Calculated properties

Task: estimate the r2SCAN result for ordered In0.25Ga0.75N in I-42m.
Answer: enthalpy of formation -0.48 eV/atom

Task: estimate the r2SCAN+rVV10 result for the sodium cadmium phosphide Na4CdP2 in R-3m.
Answer: enthalpy of formation -0.44 eV/atom

Q: What does HSE06+D3 give for K2ZrO3 (potassium metazirconate) in P63/mcm?
A: The enthalpy of formation is -2.66 eV/atom.

Q: What does r2SCAN give for Cs3YBiSb in Pbcm?
A: The enthalpy of formation is -0.78 eV/atom.

Task: estimate the r2SCAN+rVV10 result for the aluminum vanadium sulfide AlVS4 in I222.
Answer: enthalpy of formation -0.89 eV/atom

Q: What does r2SCAN+rVV10 give for the silver vanadium telluride Ag3VTe4 in P-43m?
A: The enthalpy of formation is -0.14 eV/atom.

Task: estimate the r2SCAN result for TlBaLaSc2Se2S4 in P-1.
Answer: enthalpy of formation -2.01 eV/atom

Q: What does r2SCAN give for LiAl2O4H in P-3m1?
A: The enthalpy of formation is -2.71 eV/atom.

Task: estimate the r2SCAN+rVV10 result for the copper beryllium telluride Cu2Be13Te14 in R3m.
Answer: enthalpy of formation -0.39 eV/atom

Task: estimate the r2SCAN result for MgCuAs in I-4c2.
Answer: enthalpy of formation -0.42 eV/atom

Task: estimate the r2SCAN+rVV10 result for alpha-arsenic(II) sulfide.
Answer: enthalpy of formation -0.16 eV/atom
Measurements on As4S4 (P21/c) find a formation enthalpy of -34.5 kJ/mol for AsS (at 298 K, by fluorine bomb calorimetry).

Q: What does r2SCAN+rVV10 give for Ir4Bi3Sb2S3 in R3?
A: The enthalpy of formation is -0.31 eV/atom.

Q: What does r2SCAN+rVV10 give for Rb2GeSbOS3I in P21?
A: The enthalpy of formation is -1.09 eV/atom.

Q: What does r2SCAN give for the barium osmium oxide Ba2OsO6 in Fm-3m?
A: The enthalpy of formation is -2.08 eV/atom.

Task: estimate the optB86b-vdW result for AsTe2 in P-3m1.
Answer: enthalpy of formation 0.05 eV/atom

Task: estimate the r2SCAN result for Pb6SiO8 in P31c.
Answer: enthalpy of formation -1.61 eV/atom